At the DFT (PBEsol) level, LiBiSi2O6 (R3) shows a hole effective mass (harmonic mean over directions) of 1.193 m_e.
According to PET-OMat-S (machine-learned potential), Ti5Ir4Al (No. 123) has a formation energy from the elements of -0.72 eV/atom.
At the hybrid DFT (HSE06) level, Sr5S4Se (C2/m) shows a formation energy from the elements of -2.29 eV/atom.
According to hybrid DFT (HSE06), AgCuHgSnSe4 (No. 5) has a calculated VBM–CBM gap of 0.33 eV.
According to DFT (r2SCAN), Ti5Pt (No. 65) (uniaxial strain ε = +1% along [010]) has a density of states within about 0.2 eV of the Fermi energy of 1.144 states/eV per atom, an energy relative to the unstrained structure of 0.491 meV per atom and a uniaxial stress (tension positive) of 1.470 GPa.
According to DFT (r2SCAN), CrAsSiO (No. 59) (moments alternating up-down-up-down) has a maximum atom-resolved spin moment of 3.325 μ_B and an energy relative to the ferromagnetically initialized state of -115.6 meV per Cr atom.
At the TPSS level, Mg2Fe3Ga (No. 166) shows a magnetic moment of 1.09 μ_B/atom.
According to DFT (PBEsol), CsLaSi2O6 (No. 123) has a cell volume per atom of 10.7 A^3/atom.
As measured, unstrained BaCu2O2 (I41/amd) has a volume of 16.48 Å³/atom (diffraction). According to SevenNet-0 (machine-learned potential), BaCu2O2 (No. 141) (uniaxial strain ε = +2% along [100]) has a cell volume per atom of 17.1 A^3/atom.
As measured, MgS (Fm-3m) has a volume of 17.61 Å³/atom (diffraction). According to DFT (r2SCAN), rock-salt MgS (Fm-3m) has a cell volume per atom of 17.6 A^3/atom.
At the DFT (r2SCAN) level, Li2PbSn (No. 216) (remark: doubtful: the cell is unstable against strain in DFT) shows a second-order elastic constant C11 of 17.58 GPa, a second-order elastic constant C12 of 42.40 GPa and a second-order elastic constant C44 of -0.55 GPa.
At the DFT (r2SCAN) level, ZrSnS2Se2 (Cm) shows a cell volume per atom of 25.6 A^3/atom.
At the DFT (PBEsol) level, TiNbSb (No. 107) shows a density of states within about 0.2 eV of the Fermi energy of 0.621 states/eV per atom, a mean Fermi velocity ⟨vF⟩ of 3.703 10⁵ m/s, a Voigt–Reuss–Hill shear modulus of 82.40 GPa, a modulus of elasticity (Hill average) of 209.0 GPa, a second-order elastic constant C11 of 230.8 GPa and a second-order elastic constant C12 of 110.4 GPa.
At the PET-OMat-S (machine-learned potential) level, Ta4Co3Ni (No. 38) shows a cell volume per atom of 14.4 A^3/atom.
At the MACE-MPA-0+D3(BJ) (machine-learned potential) level, CH7N7O4 (No. 7) (remark: doubtful: it relaxed to a cell whose proportions differ from the given one's by over 8%) shows a formation energy from the elements of -0.38 eV/atom.
According to DFT (r2SCAN), CuAu-ordered Ga2PAs has a ρ_calc of 4.750 g/cm3, a mean nearest-neighbour (NN) spacing of 2.392 Å, a length of lattice vector a of 3.928 Å, a lattice constant c of 5.557 Å and a mean bond length between the Ga site and its 4 nearest neighbours of 2.406 Å.
According to DFT (r2SCAN), NbCoCu4 (F-43m) (-1.5% biaxial strain in the (001) plane) (remark: doubtful: the average over energy may be far from the value at the Fermi level itself, and can even change the other way) has a density of states within about 0.2 eV of the Fermi energy of 0.371 states/eV per atom.
At the DFT (PBEsol) level, MnFeCo3Ni3 (No. 99) shows a length of lattice vector a of 3.485 Å, a lattice constant c of 6.957 Å, a ρ_calc of 9.112 g/cm3 and a mean nearest-neighbour (NN) spacing of 2.447 Å.
According to HSE06@PBE, LaYAl2O6 (Imm2) (at 6 GPa) has a calculated VBM–CBM gap of 5.99 eV.
According to r²SCAN+D3(BJ), C6H3F5O3Se (No. 2) (at 1.5 GPa) has a calculated VBM–CBM gap of 3.68 eV.
According to hybrid DFT (HSE06), Sr2AgSb (Fm-3m) has a formation energy from the elements of -0.76 eV/atom.
At the TPSS level, K5H4Cl (No. 166) shows a calculated VBM–CBM gap of 4.07 eV.
According to PBEsol+DMFT, Ta3Nb (Cmcm) has a largest persistent d-electron local moment in the paramagnet of 0.132 μ_B, a largest instantaneous d-shell magnetic moment of 1.732 μ_B and a ratio of the quasiparticle effective mass to the band mass of 1.027.
According to DFT (PBEsol), CaZrN2 (No. 122) has a calculated Eg (direct) of 2.584 eV.
According to HSEsol, Pd3Cu2In2 (R-3m) (+1% biaxial strain in the (0001) plane, other dimensions held) has a calculated VBM–CBM gap of 0.00 eV.
At the RPA@r²SCAN level, CFN (No. 44) shows a formation energy from the elements of -0.01 eV/atom.
At the hybrid DFT (HSE06) level, NiFe2Se4 (C2/m) (remark: doubtful) shows a magnetic moment of 0.71 μ_B/atom.
At the PBEsol+D3(BJ) level, CsZnP (No. 187) shows a calculated Eg (direct) of 0.987 eV.
At the DFT (r2SCAN) level, ZrTi3B2 (No. 1) (P1-ordered, unlike-pair fraction 41%) shows a cell volume per atom of 14.0 A^3/atom.
At the PET-OMat-S (machine-learned potential) level, Ti2MnIr2PdSn2 (No. 115) shows a formation energy from the elements of -0.49 eV/atom.
At the DFT-LDA level, LaCrH6 (No. 166) shows a magnetic moment of 0.00 μ_B/atom.
According to DFT (PBEsol), TiPdNi2Ge2 (No. 99) has a shear sound speed (polycrystalline) of 2.215 km s⁻¹ and a Debye temperature from elastic constants of 312.1 K.